Simulation summary

Cs1 Eu1 Mg1 Te3 (Cmcm) by r2SCAN+rVV10 => 5p-projected electron count per Cs site in the occupied bands 6.0, centroid of the occupied Cs 5p PDOS (E_F = 0) -8.14 eV, 5d-projected electron count per Eu site in the occupied bands 1.8, 4f-projected electron count per Eu site in the occupied bands 6.6, centroid of the occupied Eu 4f PDOS (E_F = 0) -0.64 eV, 5s-projected electron count per Te site in the occupied bands 1.8
Au3 Sb1 Sn3 (P2_1/m) by r2SCAN => volume 25.4 Å^3/atom
Cu1 Pd1 (R-3m) by r2SCAN => formation enthalpy -0.09 eV atom⁻¹; vs lab value: Cu1 Pd1 (Pm-3m): formation enthalpy -25.3 kJ/mol
La8NSe4S3 (R-3m) by r2SCAN+rVV10 => 5d-projected electron count per La site in the occupied bands 1.8, centroid of the occupied La 5d PDOS (E_F = 0) -2.94 eV, 4f-projected electron count per La site in the occupied bands 0.2, centroid of the occupied La 4f PDOS (E_F = 0) -2.46 eV, 2p-projected electron count per N site in the occupied bands 4.0, centroid of the occupied N 2p PDOS (E_F = 0) -2.95 eV
Hf1 In1 Sc14 (P4/mmm) by r2SCAN => density of states at the Fermi energy 1.26 per eV per atom
Sr3Ir2Ga3 (Cmcm) by r2SCAN => mean Sr Bader volume 20.5 Å^3, mean Ir Bader volume 30.6 Å^3, mean Ga Bader volume 24.1 Å^3
Eu2Mo3O10(SeO3)2·H2O (P2_1/m) by r2SCAN => 5d-projected electron count per Eu site in the occupied bands 1.1, centroid of the occupied Eu 5d PDOS (E_F = 0) -3.69 eV, 4f-projected electron count per Eu site in the occupied bands 6.2, centroid of the occupied Eu 4f PDOS (E_F = 0) -1.28 eV, 4d-projected electron count per Mo site in the occupied bands 3.3, centroid of the occupied Mo 4d PDOS (E_F = 0) -4.76 eV
LaVO2(IO3)4·H2O (P2_1) by r2SCAN shifted to the HSE06 gap => threshold energy for direct absorption of 1 per micrometer 4.45 eV, calculated onset energy in excess of the band gap E_g 0.05 eV, threshold energy for direct absorption of 10 per micrometer 4.82 eV, direct absorption coefficient at 589 nm 0.00 per μm, theoretical maximum power conversion efficiency of a 0.5 μm thick solar cell from direct absorption 0.0 %
La1 Mn3 O12 Rh4 (Im-3) by HSE06 => max abs(m) in Mn atomic spheres 3.36 μ_B
Ag2CuPdF6 (P21/c) by r2SCAN => formation energy relative to the convex hull 9 meV/atom, cohesive energy E_c 3.34 eV atom⁻¹, calculated density 6.29 g cm⁻³
Mn1 Ru1 V4 (Cmmm) by r2SCAN => mean V Bader volume 11.3 Å^3, mean Mn Bader volume 13.8 Å^3, mean Ru Bader volume 19.0 Å^3
Ga4 Pt1 Rh5 (P4/mmm) by r2SCAN => average Rh Bader charge -0.51 e, average Pt Bader charge -0.26 e, average Ga Bader charge 0.70 e
Al1 La1 Pt4 Zn2 (R-3m) by r2SCAN => product of resistivity and electron mean free path along the least favourable axis 22.0 ×10⁻¹⁶ Ω m²
C24H24FeN6O2Se2 (P-1) by r2SCAN+rVV10 => principal EFG component V_zz at the Fe site 16.3 ×10²¹ V/m², asymmetry parameter of the electric field gradient at Fe 0.34, principal EFG component V_zz at the O site -15.2 ×10²¹ V/m², asymmetry parameter of the electric field gradient at O 0.97, O NQCC (absolute value) 9.40 MHz, position of the highest-frequency peak in the oxygen NQR spectrum 2.50 MHz
C10H14O4 (C2) by r2SCAN+rVV10 => 2p-projected electron count per C site in the occupied bands 2.7, normalized first moment of the occupied C 2p projected density of states about the VBM -4.45 eV, 1s-projected electron count per H site in the occupied bands 0.7, normalized first moment of the occupied H 1s projected density of states about the VBM -4.61 eV, 2p-projected electron count per O site in the occupied bands 4.4, normalized first moment of the occupied O 2p projected density of states about the VBM -3.05 eV
CeBeH5 (Imm2) by r2SCAN => 5d-projected electron count per Ce site in the occupied bands 1.8, centroid of the occupied Ce 5d PDOS (E_F = 0) -5.50 eV, 4f-projected electron count per Ce site in the occupied bands 1.3, centroid of the occupied Ce 4f PDOS (E_F = 0) -0.94 eV, 1s-projected electron count per H site in the occupied bands 1.0, centroid of the occupied H 1s PDOS (E_F = 0) -5.39 eV
Ag1 Sn1 Sr4 (C2/c) by r2SCAN => principal EFG component V_zz at the Ag site 8.82 ×10²¹ V/m², asymmetry parameter of the electric field gradient at Ag 0.04, principal EFG component V_zz at the Sn site 7.63 ×10²¹ V/m², asymmetry parameter of the electric field gradient at Sn 0.02
K2VI4Br2 (C2/m) by HSE06 => calculated E_g^dir 1.12 eV
Ac3 Mn2 Na1 O9 (P-3m1) by r2SCAN+U => VB1–VB2 splitting in the spin channel of the VBM 0.00 eV
C5H6NO7V3 (P21) by r2SCAN+rVV10 => net magnetic moment μ 0.00 μB per atom
Cr1 Ni1 Pt2 (I4/mmm) by r2SCAN => density of states at the Fermi energy 0.94 per eV per atom
Ta2CoB2 (Immm) by r2SCAN => ħω_p 3.06 eV, Fermi velocity v_F (rms) 3.23 ×10⁵ m/s, λ × ρ_0 18.0 ×10⁻¹⁶ Ω m², lowest plasma frequency ω_p 2.27 eV, maximum plasma energy ħω_p 3.87 eV, ρλ along the most favorable axis 12.0 ×10⁻¹⁶ Ω m²
Ge13 P1 Si17 Zn1 (P1) by r2SCAN => N_3d(E_F) of Zn in states/(eV·Zn atom) 0.041, N_4s(E_F) of Ge in states/(eV·Ge atom) 0.007, N_4p(E_F) of Ge in states/(eV·Ge atom) 0.13, N_3p(E_F) of Si in states/(eV·Si atom) 0.15, N_3p(E_F) of P in states/(eV·P atom) 0.10
Rb3ScSi2O7 (P63/mmc) by r2SCAN+SOC => bandgap (r2SCAN, SOC included) 4.43 eV